## SrPdCuZn [R3m]
r2SCAN meta-GGA results
θ_D from the mean sound velocity: 239.0 K

## ordered Ti0.5Zr0.5SSe [P-3m1]
r2SCAN+rVV10 results
B_0: 37 GPa

## dilithium metasilicate [Cmc21], +2.4% [010] uniaxial strain
rigid-ion Morse (force field) results
cell volume per atom: 10.1 Å3/atom
experiment: unstrained Li2SiO3 (Cmc21): volume 9.83 Å³/atom (298 K, diffraction)

## Ta2FeCu [P4/mmm], lattice parameters set to Hf2FeCu values
AM05 results
density of states within about 0.2 eV of the Fermi energy: 0.803 states/eV per atom
spin polarization near E_F: 38.25 %
largest on-site spin moment: 1.256 μB

## PuAl3 [R-3m], +3.6% [11-20] uniaxial strain
DFT (PBEsol) results
remark: not the ground state
net magnetic moment μ: 1.35 μ_B/atom

## Ti2Cu3 [Cmcm]
r2SCAN meta-GGA results
unit cell dimension a: 13.76 angstrom
b-axis lattice constant: 4.549 angstrom
c-axis length: 4.350 angstrom
density ρ: 6.986 g cm⁻³
average nearest-neighbor distance: 2.577 angstrom
d_min(Cu–first shell): 2.557 angstrom

## Ru8Sn [I4/mmm]
PET-OMat-S (machine-learned potential) results
G_H: 121.2 GPa
isotropic Young's modulus in the Voigt–Reuss–Hill (VRH) scheme: 312.8 GPa
elastic tensor component C11: 382.9 GPa
elastic tensor component C12: 187.4 GPa
elastic tensor component C13: 173.4 GPa
elastic tensor component C33: 397.5 GPa

## cubic barium silicide, at 1.5 GPa
HSE06 hybrid DFT results
cell volume per atom: 24.6 Å3/atom
experiment: BaSi2 (P-3m1) at ambient pressure: volume 25.20 Å³/atom (diffraction)

## BaAlCuS3 [Cmcm]
WC results
median ħω of optical transitions: 5.237 eV

## Zr2WAl2 [P4/mbm]
r2SCAN+SOC results
density of states within about 0.2 eV of the Fermi energy: 0.593 states/eV per atom

## AlB3As4 [R3m], +1% [1-100] uniaxial strain
r2SCAN meta-GGA results
cell volume per atom: 16.0 Å3/atom

## Sb2SSe2 [C2/m], at 0.5 GPa
rev-vdW-DF2 results
CBM effective mass: 0.15 m0

## HfNi4S4 [I-42m], +0.5% biaxial strain in the (110) plane
r2SCAN+rVV10 results
density of states within about 0.2 eV of the Fermi energy: 0.819 states/eV per atom
strain energy: 0.302 meV atom⁻¹
half-trace of the in-plane stress tensor (compression negative): 0.665 GPa

## Nb2SiC [P63/mmc]
r2SCAN meta-GGA results
cell volume per atom: 13.9 Å3/atom

## MgAgAlSe3 [Cm], Cm-type order, 57% pairs of dissimilar atoms
r2SCAN meta-GGA results
formation enthalpy: -0.89 eV atom⁻¹

## Fr3KBr4 [Cmmm], +1.5% [010] uniaxial strain
HSE06 hybrid DFT results
remark: doubtful
harmonic mean of the directional hole effective masses: 1.387 m0